DFT (PBE) predicts that Ti2Ir3Pt3B2 (P4mm) (at 6 GPa) has a volumetric change of -3.127 %.
PBEsol0 predicts that monoclinic CdMnTe₂ (#8) has a magnetic moment per atom of 0.00 μB/atom.
DFT-LDA gives ThPdSn (F-43m) a wavenumber of the lowest-lying optical phonon at the Brillouin zone centre (negative if imaginary) of 135.0 cm^-1.
RPBE predicts that B1 lanthanum monoarsenide (remark: without LO-TO splitting) has a highest-frequency Γ mode without LO–TO splitting of 114 cm^-1.
DFT (PBE) predicts that tetragonal ordered MgS₀.₅Se₀.₅ (#115) has a volume of 24.9 Å3/atom.
r2SCAN meta-GGA predicts that InAlO3 (R-3c) (on the lattice of YAlO3) has a hole eff. mass (directional harmonic avg.) of 0.799 m_0.
HSE06 hybrid DFT predicts that tetragonal CaPbTi₂O₆ (#99) has a computed lowest direct bandgap of 4.283 eV.
DFT (PBEsol) predicts that orthorhombic Ba₃ZrTi₂O₉ (#25) (uniaxial strain ε = +2% along [001]) has a unit-cell edge length a of 4.038 Å, a b of 11.97 Å, a unit-cell parameter c of 4.210 Å, a ρ_calc of 6.062 g cm⁻³, an avg. NN distance rNN of 2.109 Å and a minimum first-shell distance around Ti of 1.816 Å.
r2SCAN meta-GGA predicts that hexagonal Ag₃Au₃Sn₂ (#187) has a computed band gap of 0.00 eV.
rev-vdW-DF2 predicts that monoclinic HfPtS₄ (#10) (at the lattice parameters of HfPtSe₄) has an avg. NN distance rNN of 2.476 Å and a mean distance between the sulfur site and the 3 closest atoms of 2.518 Å.
rVV10 predicts that rhombohedral GeSb₂S₄ (#160) (under 3 GPa) has a unit-cell edge length a of 3.874 Å, a unit-cell parameter c of 36.75 Å, a ρ_calc of 4.636 g cm⁻³, an avg. NN distance rNN of 2.665 Å, a minimum first-shell distance around Ge of 2.532 Å and a longest Ge bond length in the first coordination shell of 2.532 Å.
DFT (PBE) predicts that trigonal CuZn₅O₆ (#157) has a volume of 12.4 Å3/atom.
PET-MAD-S 1.6 (machine-learned potential) gives orthorhombic ordered TiSi₀.₅Ge₀.₅ (#51) (remark: doubtful: it relaxed to a cell whose proportions differ from the given one's by over 8%) a bulk modulus of 88 GPa.
PBE0@PBE predicts that cubic ordered MgSe₀.₇₅S₀.₂₅ (#221) has a computed lowest direct bandgap of 3.446 eV.
WC predicts that tetragonal GeAl₂HfO₆ (#123) (remark: doubtful: it includes the strain energy of another functional's geometry) has an E_form of -2.44 eV/atom.
PET-OMat-S (machine-learned potential) predicts that α-quartz silicon(IV) oxide (#152) ((0001) plane strained biaxially by +2.4%) has a volume of 13.8 Å3/atom. Experimentally, unstrained SiO2 (P3121) has a volume of 12.56 Å³/atom (diffraction).
SevenNet-0 (machine-learned potential) predicts that Pd2Fe3 (I4/mmm) has a G_Hill of 96.27 GPa, a VRH Young's modulus of 255.8 GPa, an elastic constant C11 of 320.2 GPa, an elastic constant C12 of 211.8 GPa, an elastic constant C13 of 213.4 GPa and an elastic constant C33 of 320.9 GPa.
PET-OMat-S (machine-learned potential) predicts that KMnP (P4/nmm) (-3% biaxial strain in the (001) plane) (remark: not the ground state) has a volume of 24.9 Å3/atom. In experiments on unstrained KMnP (P4/nmm), the volume is 22.77 Å³/atom (diffraction).
PBE+D3(BJ) gives hexagonal SnMoS₄ (#187) ((0001) plane strained biaxially by -0.75%) a volume of 19.2 Å3/atom.
SCAN gives rhombohedral Mn₃FeSi₄ (#146) (uniaxial strain ε = +2% along [0001]) a magnetic moment per atom of 0.88 μB/atom.
DFT (PBE) gives tetragonal CoRhAl₂ (#123) an E_form of -0.81 eV/atom.
r2SCAN meta-GGA predicts that nickeline (NiAs) (P63/mmc) (at 2.5 GPa) has a computed band gap of 0.00 eV. Measurements on NiAs (niccolite, P63/mmc) at ambient pressure find a band gap of 0 eV (metallic, no gap).
WC predicts that TaSbSe5 (I4mm) has a volume of 45.3 Å3/atom.
GW (G0W0 from LDA) gives GaAl2PAs2 (P3m1) (+1% uniaxial strain along [0001]) a computed band gap of 1.50 eV.